Calculated properties

crystal  space group  case  method  result  expt.
monoclinic RuNi3GeSi3  Pm  -  PET-OMat-S (machine-learned potential)  isotropic shear modulus μ (Hill approximation) 83.40 GPa; Hill Young's modulus EH 215.4 GPa; Poisson's ratio νH in the Hill approximation 0.291; longitudinal sound velocity vl (polycrystalline) 6.368 km/s; isotropic aggregate VS 3.455 km/s; elastic Debye temperature θD 489.4 K  -
triclinic Ge5CSi10  P1  -  PET-MAD-S 1.6 (machine-learned potential)  isotropic shear modulus μ (Hill approximation) 57.81 GPa; Hill Young's modulus EH 142.8 GPa  -
hexagonal IrCo2Ni  P-6m2  -  PET-OMat-S (machine-learned potential)  isotropic shear modulus μ (Hill approximation) 104.4 GPa; Hill Young's modulus EH 267.4 GPa; elastic stiffness c11 372.6 GPa; elastic stiffness c12 142.6 GPa; elastic stiffness c13 111.6 GPa; elastic stiffness c33 353.4 GPa  -
B1 AgCl  -  -  PBEsol  isotropic shear modulus μ (Hill approximation) 7.59 GPa; Hill Young's modulus EH 21.82 GPa; elastic stiffness c11 79.70 GPa; elastic stiffness c12 46.96 GPa; elastic stiffness c44 4.28 GPa  shear modulus = 7.1 GPa, Young's modulus = 20 GPa, C11 = 75.8 GPa (at a low temperature, from ultrasonic speeds of sound, on a single crystal), C12 = 36.2 GPa (NaCl type, single crystal, 298 K), C44 = 6.24 GPa (single crystal)
orthorhombic VCuNi  Imm2  -  PET-OMat-S (machine-learned potential)  isotropic shear modulus μ (Hill approximation) 75.74 GPa; Hill Young's modulus EH 199.2 GPa; Poisson's ratio νH in the Hill approximation 0.315; longitudinal sound velocity vl (polycrystalline) 5.871 km/s; isotropic aggregate VS 3.052 km/s; elastic Debye temperature θD 446.8 K  -
cubic FeCo  Pm-3m  in the TiCo lattice  PET-OMat-S (machine-learned potential)  isotropic shear modulus μ (Hill approximation) 55.32 GPa; Hill Young's modulus EH 146.4 GPa; elastic stiffness c11 177.5 GPa; elastic stiffness c12 118.0 GPa; elastic stiffness c44 83.72 GPa; Poisson's ratio νH in the Hill approximation 0.323  -
cubic AuCd  Pm-3m  in the AuZn lattice  PET-OMat-S (machine-learned potential)  isotropic shear modulus μ (Hill approximation) 36.02 GPa; Hill Young's modulus EH 102.9 GPa; elastic stiffness c11 242.5 GPa; elastic stiffness c12 234.9 GPa; elastic stiffness c44 102.7 GPa; Poisson's ratio νH in the Hill approximation 0.428  -
orthorhombic In2Ga2Sb3As  Pmm2  -  PET-MAD-S 1.6 (machine-learned potential)  isotropic shear modulus μ (Hill approximation) 25.43 GPa; Hill Young's modulus EH 64.76 GPa  -
orthorhombic YIn2N3  Immm  -  MACE-MPA-0 (machine-learned potential)  isotropic shear modulus μ (Hill approximation) 88.10 GPa; Hill Young's modulus EH 221.7 GPa  -
orthorhombic Cd2MoC2  Imm2  -  MACE-MPA-0 (machine-learned potential)  isotropic shear modulus μ (Hill approximation) 20.60 GPa; Hill Young's modulus EH 56.69 GPa; Poisson's ratio νH in the Hill approximation 0.376; longitudinal sound velocity vl (polycrystalline) 4.114 km/s; isotropic aggregate VS 1.832 km/s; elastic Debye temperature θD 232.0 K  -
hexagonal In2GaAlO6  P-6m2  -  PBEsol  isotropic shear modulus μ (Hill approximation) 83.25 GPa; Hill Young's modulus EH 218.2 GPa; elastic stiffness c11 289.1 GPa; elastic stiffness c12 152.5 GPa; elastic stiffness c13 136.0 GPa  -
LaSc3N4  Cmmm  on the lattice of YSc3N4  PET-OMAD-S (machine-learned potential)  isotropic shear modulus μ (Hill approximation) 116.9 GPa; Hill Young's modulus EH 298.5 GPa; Poisson's ratio νH in the Hill approximation 0.276; longitudinal sound velocity vl (polycrystalline) 8.125 km/s; isotropic aggregate VS 4.516 km/s; elastic Debye temperature θD 655.1 K  -